Simulation summary

## Cu3Si (space group Pm-3m, no. 221)
PBEsol results
electron-phonon coupling constant λ: 0.270
electrons' mean free path at 300 K: 15.27 nm

## Zr2CN (space group Pnnm, no. 58)
PBEsol results
electron-phonon coupling constant λ: 0.649
electrons' mean free path at 300 K: 4.060 nm

## HfZr2CN2 (space group Immm, no. 71)
r2SCAN results
electron-phonon coupling constant λ: 0.544
electrons' mean free path at 300 K: 7.938 nm

## Al (space group Fm-3m, no. 225), shear strain of +3.38% between the [001] and [110] directions
PBEsol results
electron-phonon coupling constant λ: 0.413
electrons' mean free path at 300 K: 22.68 nm
measured: unstrained Al (Fm-3m): electron–phonon coupling constant 0.4

## LaYGaAl (space group F-43m)
r2SCAN results
electron-phonon coupling constant λ: 0.296
electrons' mean free path at 300 K: 9.870 nm

## HfNbMo2 (space group Pm, no. 6), lattice fixed to that of TiNbMo2
r2SCAN results
electron-phonon coupling constant λ: 0.638
electrons' mean free path at 300 K: 5.492 nm

## TiSe (space group Pnma, no. 62)
r2SCAN results
remark: doubtful
electron-phonon coupling constant λ: 0.244
electrons' mean free path at 300 K: 4.767 nm

## BaY (space group Pmmn, no. 59)
PBEsol results
electron-phonon coupling constant λ: 0.640
electrons' mean free path at 300 K: 2.006 nm

## LuAu4In (space group Cmmm, no. 65)
r2SCAN results
electron-phonon coupling constant λ: 0.408
electrons' mean free path at 300 K: 9.193 nm

## rock-salt LaO (space group Fm-3m)
r2SCAN results
remark: doubtful
electron-phonon coupling constant λ: 1.164
electrons' mean free path at 300 K: 2.731 nm
measured: electron–phonon coupling constant 0.68 (polycrystal, by McMillan's formula, McMillan equation)

## TiMoGe4 (space group F222)
r2SCAN results
electron-phonon coupling constant λ: 0.462
electrons' mean free path at 300 K: 4.524 nm

## HfAuCuIn (space group F-43m, no. 216)
r2SCAN results
electron-phonon coupling constant λ: 0.477
electrons' mean free path at 300 K: 6.385 nm

## TaCo2B4 (space group Immm, no. 71)
r2SCAN results
electron-phonon coupling constant λ: 0.155
electrons' mean free path at 300 K: 17.93 nm

## AgCuZn2 (space group Pmmn, no. 59)
r2SCAN results
electron-phonon coupling constant λ: 0.410
electrons' mean free path at 300 K: 13.61 nm

## Pt5ZnAl2 (space group Cmmm)
r2SCAN results
electron-phonon coupling constant λ: 0.170
electrons' mean free path at 300 K: 17.19 nm

## Nb3CN2 (space group Ima2, no. 46)
r2SCAN results
electron-phonon coupling constant λ: 0.351
electrons' mean free path at 300 K: 7.705 nm